DFT results

Mo2RuCo in P4/mmm; MACE-MPA-0 (machine-learned potential); GH 97.66 GPa; VRH Young's modulus 259.6 GPa; single-crystal elastic constant C11 381.5 GPa; single-crystal elastic constant C12 147.7 GPa; single-crystal elastic constant C13 204.9 GPa; single-crystal elastic constant C33 412.5 GPa
Co₃Ni₂Pd₅ in P3m1; SevenNet-l3i5 (machine-learned potential); GH 61.15 GPa; VRH Young's modulus 165.6 GPa; single-crystal elastic constant C11 269.7 GPa; single-crystal elastic constant C12 158.1 GPa; single-crystal elastic constant C13 124.2 GPa; single-crystal elastic constant C33 349.0 GPa
Ca₃In₂ in P4/mbm; SevenNet-l3i5 (machine-learned potential); GH 12.16 GPa; VRH Young's modulus 32.18 GPa; single-crystal elastic constant C11 50.06 GPa; single-crystal elastic constant C12 21.85 GPa; single-crystal elastic constant C13 26.35 GPa; single-crystal elastic constant C33 30.93 GPa
BaO₄OsSr in I4mm; MACE-MPA-0 (machine-learned potential); GH 37.85 GPa; VRH Young's modulus 102.5 GPa; single-crystal elastic constant C11 149.6 GPa; single-crystal elastic constant C12 111.6 GPa; single-crystal elastic constant C13 83.17 GPa; single-crystal elastic constant C33 201.7 GPa
PtSb₂Zn in P-3m1; SevenNet-0 (machine-learned potential); GH 12.21 GPa; VRH Young's modulus 34.54 GPa; single-crystal elastic constant C11 79.49 GPa; single-crystal elastic constant C12 64.03 GPa; single-crystal elastic constant C13 47.46 GPa; single-crystal elastic constant C33 130.6 GPa
CuAu-ordered AlGaN2 in P-4m2; LDA; GH 116.6 GPa; VRH Young's modulus 294.5 GPa; single-crystal elastic constant C11 403.2 GPa; single-crystal elastic constant C12 56.51 GPa; single-crystal elastic constant C13 162.8 GPa
ZnWO4 in C2/c; rVV10; GH 37.92 GPa; VRH Young's modulus 94.91 GPa; E − E(P2/c) 56.73 meV per atom; Poisson's ratio (Voigt–Reuss–Hill average) 0.252
N₂SiZn in P3m1; MACE-MPA-0 (machine-learned potential); GH 87.14 GPa; VRH Young's modulus 222.3 GPa; single-crystal elastic constant C11 289.2 GPa; single-crystal elastic constant C12 105.1 GPa; single-crystal elastic constant C13 76.14 GPa; single-crystal elastic constant C33 401.5 GPa
ordered InP₀.₅As₀.₂₅Sb₀.₂₅ in Cm; PBEsol (remark: doubtful); GH 26.87 GPa; VRH Young's modulus 69.56 GPa; Poisson's ratio (Voigt–Reuss–Hill average) 0.294; HV (empirical estimate) 4.057 GPa; longitudinal sound speed in the polycrystalline material 4.177 km s⁻¹; polycrystalline transverse sound velocity 2.255 km s⁻¹
Co₅CuRuTa in Pmm2; MACE-MPA-0 (machine-learned potential); GH 86.48 GPa; VRH Young's modulus 226.2 GPa; Poisson's ratio (Voigt–Reuss–Hill average) 0.308; longitudinal sound speed in the polycrystalline material 5.351 km s⁻¹; polycrystalline transverse sound velocity 2.818 km s⁻¹; elastic Debye temperature θD 407.5 K
Ti4S7Se in R3m; PET-OMAD-S (machine-learned potential); GH 28.10 GPa; VRH Young's modulus 70.71 GPa; single-crystal elastic constant C11 85.71 GPa; single-crystal elastic constant C12 30.68 GPa; single-crystal elastic constant C13 26.31 GPa; single-crystal elastic constant C33 100.7 GPa
CaPd₅ in P6/mmm, constrained to the CaCu₅ lattice; CHGNet 0.3.0 (machine-learned potential); GH 88.08 GPa; VRH Young's modulus 241.4 GPa; single-crystal elastic constant C11 355.3 GPa; single-crystal elastic constant C12 231.9 GPa; single-crystal elastic constant C13 286.0 GPa; single-crystal elastic constant C33 634.4 GPa
ordered Ga₀.₇₅Al₀.₂₅As₀.₂₅P₀.₅Sb₀.₂₅ in Amm2; PET-OMat-S (machine-learned potential); GH 38.80 GPa; VRH Young's modulus 96.45 GPa; highest Γ-point phonon frequency of the simulation cell 396.9 cm-1; relative energy vs. Pmm2 ordering -10.10 meV per atom
face-centered cubic Pd; EAM (force field); GH 49.37 GPa; VRH Young's modulus 136.6 GPa; single-crystal elastic constant C11 232.7 GPa; single-crystal elastic constant C12 175.7 GPa; single-crystal elastic constant C44 71.28 GPa; vs experiment: shear modulus = 43.44 GPa (fcc (A1)), Young's modulus = 117 GPa (99.5% purity), C11 = 227.1 GPa (single crystal, 300 K), C12 = 176.1 GPa (fcc), C44 = 70.8 GPa (fcc, single crystal)
Ga₂S₃ in R-3c; PBE; GH 26.91 GPa; VRH Young's modulus 72.88 GPa; single-crystal elastic constant C11 137.3 GPa; single-crystal elastic constant C12 76.17 GPa; single-crystal elastic constant C13 45.38 GPa
Cr in Im-3m; SevenNet-l3i5 (machine-learned potential); GH 87.71 GPa; VRH Young's modulus 236.2 GPa; single-crystal elastic constant C11 342.7 GPa; single-crystal elastic constant C12 213.2 GPa; single-crystal elastic constant C44 107.5 GPa; Poisson's ratio (Voigt–Reuss–Hill average) 0.346; vs experiment: shear modulus = 115 GPa (polycrystal, 298 K), Young's modulus = 280 GPa (293 K), C11 = 346 GPa (single crystal), C12 = 67.8 GPa (bcc, single crystal, 298 K), C44 = 100.8 GPa (single crystal, 300 K), Poisson's ratio = 0.21 (polycrystal, 295 K)
NbO₄Ti in P4/mmm; MACE-MPA-0 (machine-learned potential); GH 57.59 GPa; VRH Young's modulus 160.0 GPa; single-crystal elastic constant C11 324.6 GPa; single-crystal elastic constant C12 276.5 GPa; single-crystal elastic constant C13 113.9 GPa; single-crystal elastic constant C33 503.3 GPa
B1 CdSe; SevenNet-l3i5 (machine-learned potential); GH 27.13 GPa; VRH Young's modulus 71.39 GPa; energy relative to wurtzite 143.3 meV per atom; vs experiment: CdSe (P63mc): shear modulus = 15.3 GPa, Young's modulus = 42.17 GPa (polycrystal, 295 K, from pulse-echo speeds of sound)
Na3RbF4 in Pm-3m; SevenNet-0 (machine-learned potential); GH 20.67 GPa; VRH Young's modulus 52.31 GPa; highest Γ-point phonon frequency of the simulation cell 372.4 cm-1; relative energy vs. Cmmm ordering 56.59 meV per atom
sphalerite TeZn; r2SCAN+D4; GH 23.17 GPa; VRH Young's modulus 60.29 GPa; single-crystal elastic constant C11 70.33 GPa; single-crystal elastic constant C12 40.67 GPa; single-crystal elastic constant C44 31.24 GPa; vs experiment: shear modulus = 23.4 GPa, Young's modulus = 61.1 GPa, C11 = 71.3 GPa (cubic), C12 = 40.7 GPa (300 K), C44 = 31.3 GPa (298 K)
K₂Se₄ZnZr in F-43m; SevenNet-0 (machine-learned potential); GH 3.09 GPa; VRH Young's modulus 9.14 GPa; single-crystal elastic constant C11 69.18 GPa; single-crystal elastic constant C12 68.60 GPa; single-crystal elastic constant C44 8.95 GPa; Poisson's ratio (Voigt–Reuss–Hill average) 0.478
Hg2SSe in R-3m; PET-OMAD-S (machine-learned potential); GH 23.44 GPa; VRH Young's modulus 63.91 GPa; single-crystal elastic constant C11 106.0 GPa; single-crystal elastic constant C12 62.94 GPa; single-crystal elastic constant C13 64.38 GPa; single-crystal elastic constant C33 106.3 GPa
Al₃N₂P in P3m1; PET-OMat-S (machine-learned potential); GH 74.63 GPa; VRH Young's modulus 187.7 GPa; single-crystal elastic constant C11 211.5 GPa; single-crystal elastic constant C12 68.66 GPa; single-crystal elastic constant C13 87.10 GPa; single-crystal elastic constant C33 262.4 GPa
RuNiSi2 in P21; PET-OMat-S (machine-learned potential); GH 92.57 GPa; VRH Young's modulus 242.3 GPa; Poisson's ratio (Voigt–Reuss–Hill average) 0.309; longitudinal sound speed in the polycrystalline material 6.764 km s⁻¹; polycrystalline transverse sound velocity 3.558 km s⁻¹; elastic Debye temperature θD 513.7 K